Simulation summary

| Compound | Symmetry | System | Method | Atomic volume [A^3/atom] | expt. |
|---|---|---|---|---|---|
| Pt3Cu2Ga | P2/m | - | r²SCAN | 13.8 | - |
| Al6N5As | P31m | - | PET-OMat-S (machine-learned potential) | 12.2 | - |
| Mg2CdHg4S7 | R3m | (0001) biaxial strain, ε = +1.5% | HSE | 25.4 | - |
| LaCu2BiO2S2 | P4mm | - | MS-B86bl | 16.6 | - |
| LiScC | F-43m | under uniaxial strain of +2% in the [111] direction | GGA-PBEsol | 12.3 | - |
| Ga2BAs2Sb | Imm2 | - | r²SCAN-L | 21.3 | - |
| RhPt | R-3m | - | HSE | 14.4 | - |
| SnPtS2Te2 | P2/m | -2.4% uniaxial strain along [100] | r²SCAN+D3(BJ) | 25.3 | - |
| 2H-SnS2 | - | (0001) biaxial strain, ε = -4.5% | r²SCAN+D3(BJ) | 21.6 | - |
| HfSnS4 | C2/m | - | BEEF-vdW | 25.1 | - |
| ScMoSnN | P-3m1 | - | r²SCAN | 15.8 | - |
| Ga2AlN2P | Imm2 | - | GGA-PBEsol | 13.7 | - |
| Ca2Zn3SSe4 | R3m | - | LDA+U | 24.5 | - |
| B2 CoAl | Pm-3m | - | MS-PBEl | 11.4 | - |
| InBN2 | P-4m2 | - | optB88-vdW | 10.2 | - |
| BaPdAgGa | R3m | - | HSE | 25.5 | - |
| CaF2 | Fm-3m | - | LDA | 12.6 | volume = 13.50 Å³/atom (100 K, diffraction) |
| Pb5SnS6 | P-3m1 | - | PET-MAD-S 1.6 (machine-learned potential) | 26.5 | - |
| Ti4Ni4In2BiSb | I-4 | -1.5% biaxial strain in the (001) plane | HSE | 16.9 | - |
| H4SnNCl3 | R3 | at 3 GPa | LDA | 16.0 | - |
| ZnO | P4_2/mnm | under uniaxial strain of +0.8% in the [001] direction | rigid-ion Morse (force field) | 12.1 | unstrained ZnO (P63mc): volume = 11.90 Å³/atom (298 K, diffraction) |
| Sc2CF2 | R-3m | (0001) biaxial strain, ε = +1.5% | PET-MAD-S 1.6+D3(BJ) (machine-learned potential) | 13.2 | - |
| YRhH6 | R-3m | - | GGA-PBEsol | 7.9 | - |
| BaSrMg | F-43m | - | AM05 | 50.5 | - |